revTPSS run on Ag2Li (P-3m1, No. 164) finished: density of states within about 0.4 eV of the Fermi energy = 0.277 states/eV per atom
MACE-MPA-0 (machine-learned potential) run on ZnCd5O6 (P-3m1, No. 164), V_O^0 (site 1 of 3), 36-atom cell, from the pure elements finished: formation energy E_f = 3.34 eV
LDA run on hafnium trisulfide (P2_1/m, No. 11), nanosheet, 1 layer finished: CBM effective mass = 0.41 m₀
PBE+D3(BJ) run on tantalum tetrachloride (C2/m, No. 12) finished: CBM effective mass = 2.15 m₀
PBEsol run on Al2AsSb (R3m), (11-20) surface, 8.5 Å film (remark: doubtful: it includes the strain energy of another functional's geometry) finished: E_surf = 0.67 J m⁻²
PBEsol run on Ru2LaKO6 (Amm2, No. 38), Sb_Ru, 1 in 6 (remark: doubtful: the moment doesn't fit the electron count, so bands are partly filled on this k-mesh) finished: calculated E_LUMO − E_HOMO = 0.000 eV
r2SCAN run on VNbC2 (R-3m, No. 166), Vac_V^0, 28-atom cell, from the pure elements (remark: doubtful: it includes the strain energy of another functional's geometry) finished: formation energy E_f = 4.70 eV
PBEsol run on MgZn4S5 (I-4) finished: hole effective mass (harmonic mean over directions) = 0.409 m₀
MACE-MPA-0 (machine-learned potential) run on GaInN2 (R3m, No. 160), O_N (next to 1 Ga and 3 In), 1 in 14 finished: substitution energy E_sub = -2.92 eV
MACE-MPA-0 (machine-learned potential) run on ZnCdMg2Te4 (P3m1, No. 156), Sb_Cd, 1 in 4 finished: substitution energy E_sub = 1.87 eV
PBEsol run on Al3Co3Ti2 (R3m, No. 160), (11-20) facet, 5.5 Å film finished: WF = 3.95 eV
r2SCAN run on Sn2SeS3, sheet finished: electron affinity (EA) = 5.32 eV
PBE+D3(BJ) run on K2ClBr (R-3m) finished: calculated Eg^dir = 4.661 eV
PBE run on monoclinic tungsten diphosphide, (100) facet, 7.4 Å film finished: WF = 4.72 eV
r2SCAN run on chalcopyrite silver indium selenide (I-42d, No. 122) finished: V/N = 28.1 Å³/atom [measured: volume = 27.00 Å³/atom (diffraction)]
PET-OMat-S (machine-learned potential) run on GaIn2Sb3Te9, nanosheet (remark: doubtful: the cell and its end members may not have kept one structure) finished: enthalpy of mixing from the two-dimensional end members InSbTe3 and GaSbTe3 of the same structure type = -0.738 meV per atom